Calculations on the orthorhombic Ta5NbMo6(0 0 1) surface (Immm) (film thickness 13.5 Å) with LDA (remark: doubtful: it includes the strain energy of another functional's geometry) yield an E_surf of 3.30 J/m^2.
Calculations on SrMnF6 (R-3m) with r²SCAN yield a calculated band gap of 3.36 eV.
Calculations on Y substituting for Sr (site 1 of 2) in Sr3SbO6 (R-3) (1 in 12) with TM yield an electronic density of states near the Fermi level (within about 0.4 eV) of 0.721 states/eV per atom.
With r²SCAN, we obtain for monoclinic RbNa4I5 (C2/m) an electron band mass of 0.30 m0.
With PBEsol, we obtain for the rhombohedral Ta3TiC4(11-20) surface (R-3m) (film thickness 6.2 Å) a vacuum work function of 4.27 eV.
With HSE06, we obtain for neutral V_Rh in rhombohedral RhPt3Al4 (R3) (32-atom supercell, referenced to the pure elements) (remark: doubtful: it includes the strain energy of another functional's geometry) an E_form of 2.06 eV.
With HSE06, we obtain for the tetragonal Zr5Fe4Co(1 1 0) surface (P4/mmm) (film thickness 6.6 Å) (remark: doubtful: it includes the strain energy of another functional's geometry) an E_surf of 1.70 J/m^2.
With HSE06, we obtain for the (11-20) surface of RbK5P2 (P3m1) (14.1 Å film) an E_surf of 0.24 J/m^2.
Calculations on tetragonal AuAg4 (I4/mmm) with EAM (force field) yield a C44 of 47.12 GPa, an isotropic Poisson ratio (VRH) of 0.368, a longitudinal sound speed in the polycrystalline material of 3.514 km s⁻¹, a transverse acoustic velocity vT in polycrystalline form of 1.608 km s⁻¹ and a θD^el of 210.0 K.
Calculations on tetragonal TaCo3 (I4/mmm) with PBEsol yield a formation energy per atom of -0.18 eV per atom.
With HSEsol, we obtain for a (010) film of Al2Si2O7 (about 12 Å thick (on the ordered crystal's own axes)) a VBM depth below vacuum of 8.82 eV.
With r²SCAN, we obtain for neutral Ru_P (6-fold site) in hexagonal ScRu6P4 (P-6m2) (33-site supercell) an electronic density of states near the Fermi level (within about 0.4 eV) of 0.445 states/eV per atom.
With r²SCAN, we obtain for the monoclinic PtAg2(1 0 0) surface (P2/m) (film thickness 13.8 Å) an E_surf of 1.08 J/m^2.
Calculations on neutral Zn_Mg (next to 8 Au and 4 Zn) in tetragonal Mg2PdAu4Zn (P4/mmm) (32-atom supercell, referenced to the pure elements) with MACE-MPA-0 (machine-learned potential) yield an E_form of 0.80 eV.
With LDA, we obtain for Cs2MoOBr5 (I4mm) a directionally averaged hole effective mass (harmonic mean) of 2.389 m0 and a highest spin moment of any atom of 0.802 Bohr magnetons.
Calculations on Pb4SnSe2Te3 (C2/m) with SevenNet-l3i5 (machine-learned potential) yield a bulk modulus K of 41 GPa.
With SCAN, we obtain for H4MnSOCl2 (C2) a total magnetic moment per atom of 0.56 Bohr magnetons per atom.
With MACE-MPA-0 (machine-learned potential), we obtain for tetragonal MnNiAl2 (P4/mmm) a cell volume per atom of 12.6 Å^3/atom.
Calculations on the orthorhombic Sr3ZnIn(0 0 1) surface (Cmcm) (film thickness 11.3 Å) with TM yield an electronic density of states near the Fermi level (within about 0.2 eV) of 0.650 states/eV per atom.
With HSE06, we obtain for the orthorhombic YbBr2(0 0 1) surface (Pnnm) (film thickness 10.6 Å) an average distance from each atom to its closest neighbor of 2.801 Å, a film thickness measured between the outermost atomic centers of 8.803 Å and a shortest nearest-neighbor distance of 2.747 Å.
With rVV10, we obtain for Mo3S2SeTe3 (Cm) a cell volume per atom of 22.9 Å^3/atom.
With rMS-RPBEl, we obtain for the monoclinic Pd3Zn2O8(1 1 0) surface (C2/m) (film thickness 10.0 Å) (remark: doubtful: it includes the strain energy of another functional's geometry) an E_surf of 1.04 J/m^2.
Calculations on Se_As in tetragonal InGaAsSb (P4mm) (1 of 8 replaced) with PBEsol yield an electronic density of states near the Fermi level (within about 0.4 eV) of 0.393 states/eV per atom.
Calculations on Sb_S (site 2 of 5) in triclinic Zr3Ti2S10 (P-1) (1 of 20 replaced) with LDA yield a calculated E_gap (HOMO-LUMO) of 0.000 eV.
With optB88-vdW, we obtain for the tetragonal Rb2CaCl2I2(1 0 0) surface (I4/mmm) (film thickness 13.3 Å) a calculated band gap of 3.75 eV.
Calculations on the orthorhombic Nb2W2Mo(0 1 0) surface (Fmm2) (film thickness 9.0 Å) with HISS yield an electronic density of states near the Fermi level (within about 0.2 eV) of 0.532 states/eV per atom.
With HSE06, we obtain for neutral V_In (site 3 of 3) in monoclinic In3Al5N8 (Cm) (48-atom supercell, referenced to the pure elements) (remark: doubtful: it includes the strain energy of another functional's geometry) an E_form of 6.25 eV.
Calculations on vanadium on the tungsten site in tetragonal W4MoO12 (I4/mmm) (1 of 8 replaced) with PBEsol yield a substitution energy E_sub of -1.21 eV.
With LDA, we obtain for K2MgC2O6 (R-3m) a calculated width of the largest electronic gap close to EF of 3.913 eV and a calculated E_gap (HOMO-LUMO) of 3.913 eV.
Calculations on Zn substituting for Mg in MgMnAu2 (P4/mmm) (1 in 8) with PBEsol yield an electronic density of states near the Fermi level (within about 0.4 eV) of 0.425 states/eV per atom, a spin polarization around the Fermi energy of -30.75 %, a total spin moment per cell of 32.64 Bohr magnetons and a highest spin moment of any atom of 3.932 Bohr magnetons.
With HSE06, we obtain for Ti_V in scheelite LuVO4 (1 of 4 replaced) (remark: doubtful: a hybrid seldom loses a moment, so this one has probably kept a false state from its start) a calculated width of the largest electronic gap close to EF of 3.866 eV, a calculated E_gap (HOMO-LUMO) of 0.000 eV, a total spin moment per cell of 0.000 Bohr magnetons and a highest spin moment of any atom of 0.000 Bohr magnetons. In experiments on undoped LuVO4 (I41/amd), the band gap is 3.76 eV (optical absorption).
With HSE06, we obtain for neutral V_P (site 4 of 7) in monoclinic In3Ga5P7As (Cm) (32-atom supercell, referenced to the pure elements) (remark: doubtful: it includes the strain energy of another functional's geometry) an E_form of 3.26 eV.